Simulation summary

Rh₂ZnB₂ (space group I4/mmm, #139) was studied in MACE-MPA-0 (machine-learned potential) (remark: doubtful: it relaxed to a cell whose proportions differ from the given one's by over 8%), where its minimum optical phonon frequency ω<sub>min</sub> at the Γ point (imaginary modes negative) equals 117.6 cm^-1. Within AM05, β-TeO<sub>3</sub> (+3% [0001] uniaxial strain, lateral dimensions fixed) is found to have a calculated band gap of 1.13 eV. In experiments on unstrained TeO3 (VF3-type rhombohedral (phase I, beta-TeO3), R-3c), the band gap is 3.25 eV (powder). Within DFT-LDA, tetragonal LaCoBN (space group P4/nmm) is found to have a calculated band gap of 0.00 eV. orthorhombic V<sub>2</sub>MoO<sub>8</sub> (space group Cmm2) (-2.25% [010] uniaxial strain, lateral dimensions fixed) was studied in GW (G₀W₀@HSE06), where its calculated band gap equals 2.70 eV. Within HSE06+D3(BJ), trigonal Zr<sub>2</sub>SnS<sub>5</sub>Se (space group P3m1) (2 GPa) is found to have an atomic volume of 20.9 Å^3/atom. Within r2SCAN meta-GGA, rhombohedral Y<sub>2</sub>PdZnO<sub>6</sub> (space group R-3) is found to have a formation enthalpy of -2.38 eV/atom. tetragonal ordered Mg<sub>0.5</sub>Cd<sub>0.5</sub>SiSb<sub>2</sub> (space group I-4) was studied in PBEsol+D3(BJ), where its hole conductivity effective mass (directional harmonic mean) equals 0.138 mₑ. tetragonal Fr<sub>2</sub>AsCl<sub>5</sub> (space group I4mm) (under biaxial strain of +1.5% in the (001) plane, other dimensions fixed) was studied in GGA-PBEsol (remark: without LO-TO splitting), where its highest optical phonon frequency at Γ equals 358 cm^-1. Ag2CdGeS2Se2 (space group C2) was studied in HSE06 hybrid DFT, where its crystal density equals 5.199 g cm⁻³, its nearest-neighbor distance averaged over all atoms equals 2.393 angstrom, its unit-cell parameter a equals 13.27 angstrom, its unit-cell edge length b equals 5.749 angstrom, its unit-cell parameter c equals 5.761 angstrom and its lattice angle β of the conventional cell equals 115.1 deg. tetragonal ordered K<sub>0.5</sub>Na<sub>0.5</sub>MgBi (space group P4mm) was studied in r2SCAN meta-GGA, where its effective mass of electrons equals 0.08 mₑ. trigonal Sr<sub>2</sub>CaO<sub>3</sub> (space group P-3m1) was studied in HSE06 hybrid DFT, where its calculated minimum direct band gap equals 5.064 eV. Within B3PW91, cubic K<sub>2</sub>TiF<sub>6</sub> (space group Fm-3m) is found to have a calculated minimum direct band gap of 7.488 eV and a median optical transition energy E<sub>med</sub> of 14.46 eV.